Computed values

When NdBiSbO₄I (I4/mmm) is calculated with DFT-HSE06, the largest single-site spin moment (m_max) is 2.829 μB.
We ran DFT-HSE06 on Ir₄SnP₁₁ (Pmm2) (two dopants in close proximity) and found that its calculated width of the largest electronic gap close to EF is 0.210 eV and its calculated E_LUMO − E_HOMO is 0.000 eV.
We ran r2SCAN+D3(BJ) on CaSb₂F₁₂ (C2) and found that its avg. interlayer spacing is 9.469 Å.
We ran DFT-r2SCAN on Ga₄As₃Sb (Pmm2) and found that its calculated width of the largest electronic gap close to EF is 0.472 eV and its calculated E_LUMO − E_HOMO is 0.472 eV. As measured, GaAs0.75Sb0.25 (alloy, F-43m) has a band gap of 1.08 eV (film, 300 K, photoemission).
When Hf3MoN4 (C2/m) is calculated with DFT-r2SCAN, the lattice parameter a is 5.518 Å, the unit cell dimension b is 3.172 Å, the cell length c is 10.37 Å, the crystal density is 12.78 g/cm³, the average nearest-neighbor distance ⟨dNN⟩ is 2.219 Å and the average distance d_avg from Hf to the 6 nearest atoms is 2.236 Å.
When HfS₂ (hafnium(IV) sulfide) (R3̄m) is calculated with rVV10, the calculated E_gap is 0.90 eV. When HfS2 (1T layered, P-3m1) is measured, the band gap is 2.0 eV.
We ran DFT-r2SCAN on the (010) surface of SrMn₂F₆ (C2/m) (4.1 Å slab) (remark: not the ground state) and found that its ionisation energy is 5.24 eV.
When a neutral Cu vacancy (11-fold site) in CaCu8As4 (I4/m) (26-atom cell, from the pure elements) is calculated with DFT-PBEsol (remark: doubtful: it relaxed to a cell whose proportions differ from the given one's by over 8%), the formation energy is 0.53 eV.
When the (110) surface of FeRhPd (P4/nmm) (3.8 Å slab) is calculated with DFT-HSE06 (remark: doubtful), the magnetization M is 1.70 μB per atom.
When BaCoSeSO8 (Cm) is calculated with DFT-r2SCAN, the largest single-site spin moment (m_max) is 2.717 μB, the median energy of optical excitations is 10.91 eV and the E_mix (ref. BaCoS₂O₈ and BaCoSe₂O₈, both C2/m) is 4.657 meV per atom.
We ran DFT-HSE06 on the (010) surface of fergusonite lutetium orthoniobate (16.2 Å slab) and found that its E_surf is 1.24 J m-2.
We ran MACE-MPA-0 (machine-learned potential) on Cs₂IrCl₄IBr (I4mm) and found that its bulk elastic modulus is 9 GPa.
We ran DFT-HSE06 on Mo substituting for W in WH (P-3m1) (1 in 18) and found that its ΔE_sub is -0.38 eV.
We ran MACE-MPA-0 (machine-learned potential) on the (100) surface of Ru4Ni3 (C2/m) (8.5 Å film) and found that its E_surf is 2.85 J m-2.
We ran DFT-HSE06 on MgPb₃S₄ (C2/m) and found that its calculated width of the largest electronic gap close to EF is 0.440 eV and its calculated E_LUMO − E_HOMO is 0.440 eV.
When ZrTiO₄ (zirconium titanate) (P2/c) is calculated with DFT-PBEsol, the calculated E_gap is 3.03 eV. In experiments on ZrTiO4 (alloy, Pbcn), the band gap is 3.65 eV (diffuse reflectance at room temperature).